Computed values

- PtNa₂O₂ in Immm, no. 71, -2.4% biaxial strain in the (001) plane: HSE06@PBE calculated E_g 3.14 eV
- Mg2GeSiO6 in Cc, +2.4% biaxial strain in the (010) plane: GGA-PBEsol calculated E_g 3.19 eV
- CoCdO₂ in Pmc2₁, no. 26, spins alternating (001) planes: GGA-PBEsol calculated E_g 0.00 eV
- γ-tin difluoride in P4₁2₁2, no. 92, +1% biaxial strain in the (001) plane: PBE0@PBE calculated E_g 4.78 eV
- In2GaAl2P5 in Cm: HSE06@PBE calculated E_g 2.21 eV
- ferroelectric lithium metaniobate in R3c, no. 161, -0.8% uniaxial strain along [0001]: HSE06@PBE calculated E_g 5.46 eV [observed: unstrained LiNbO3 (R3c): band gap 3.97 eV (optical absorption edge)]
- Ba2CuB6O12 in R-3: GGA-PBE calculated E_g 0.00 eV
- La3Ru8B6 in Fmmm, +3.6% shear strain between [100] and [001]: r²SCAN calculated E_g 0.00 eV [observed: unstrained La3Ru8B6 (Fmmm): band gap 0 eV (a metal, no gap)]
- PbGeSi₄N₈ in I-4, no. 82: GGA-PBEsol calculated E_g 1.80 eV
- sodium cuprate(III) in Cmcm, no. 63: r²SCAN calculated E_g 0.74 eV
- wurtzite gallium monophosphide in P6₃mc, no. 186: LDA calculated E_g 1.12 eV [observed: GaP (P63mc): band gap 2.19 eV (nanostructure, film, 10 K, photoluminescence excitation)]
- ordered GeS₀.₂₅Te₀.₇₅ in Pm, no. 6: rev-vdW-DF2 calculated E_g 0.24 eV
- Ge₃Hf₃N₈ in R-3m, no. 166: rSCAN calculated E_g 0.00 eV
- Ga₂Pt₃Ti₃B in Amm2, no. 38: GGA-PBE calculated E_g 0.00 eV
- HfSiN₂O in Cm, no. 8, on the lattice of GeSiN2O: mBJ calculated E_g 4.37 eV
- SbTeI in P21/c: PBE+D4 calculated E_g 0.84 eV [observed: SbTeI (phase not stated): optical gap 1.25 eV (along c, light polarised E parallel to c)]